Calculations on IrScC in #198 with anisotropic Eliashberg theory in PBEsol yield a superconducting temperature by anisotropic Eliashberg theory of 2.7 K.
Calculations on LaTh2BiSb2 in P-3m1 with anisotropic Eliashberg theory in PBEsol yield a superconducting temperature by anisotropic Eliashberg theory of 0.0 K.
Measurements on CaAlSi (phase not stated) find a superconducting temperature of 8 K (approximate). Calculations on CaAlSi in P63/mmc with anisotropic Eliashberg theory in PBEsol yield a superconducting temperature by anisotropic Eliashberg theory of 4.1 K.
Calculations on ZrScN in #160 with anisotropic Eliashberg theory in PBEsol yield a superconducting temperature by anisotropic Eliashberg theory of 0.0 K.
With anisotropic Eliashberg theory in PBEsol, we obtain for Rh3TaH in #221 a superconducting temperature by anisotropic Eliashberg theory of 0.0 K.
With anisotropic Eliashberg theory in PBEsol, we obtain for TiP in P63/mmc a superconducting temperature by anisotropic Eliashberg theory of 0.3 K.
Experiment gives AlBaGe (P-6m2) a superconducting temperature of 6.3 K (by magnetic susceptibility, on a pressed powder). With anisotropic Eliashberg theory in PBEsol, we obtain for AlBaGe in #194 a superconducting temperature by anisotropic Eliashberg theory of 6.4 K.
Calculations on Ta2Nb in I4/mmm with anisotropic Eliashberg theory in PBEsol yield a superconducting temperature by anisotropic Eliashberg theory of 9.0 K.
With anisotropic Eliashberg theory in PBEsol, we obtain for ScBe2P2 in P-3m1 a superconducting temperature by anisotropic Eliashberg theory of 0.0 K.
With anisotropic Eliashberg theory in PBEsol, we obtain for CuNb6Ge in #200 a superconducting temperature by anisotropic Eliashberg theory of 25.0 K.
With anisotropic Eliashberg theory in PBEsol, we obtain for YBaTe2 in #194 a superconducting temperature by anisotropic Eliashberg theory of 0.0 K.
With anisotropic Eliashberg theory in PBEsol, we obtain for Li2IrGe in F-43m a superconducting temperature by anisotropic Eliashberg theory of 0.4 K.
Calculations on ZrSiTe in #129 with anisotropic Eliashberg theory in PBEsol yield a superconducting temperature by anisotropic Eliashberg theory of 0.0 K.
Calculations on BaRhSb2 in Cmcm with anisotropic Eliashberg theory in PBEsol yield a superconducting temperature by anisotropic Eliashberg theory of 0.4 K.
Calculations on Rh4AcCa in #216 with anisotropic Eliashberg theory in PBEsol yield a superconducting temperature by anisotropic Eliashberg theory of 1.0 K.
With anisotropic Eliashberg theory in PBEsol, we obtain for Ti2NH in #166 a superconducting temperature by anisotropic Eliashberg theory of 0.0 K.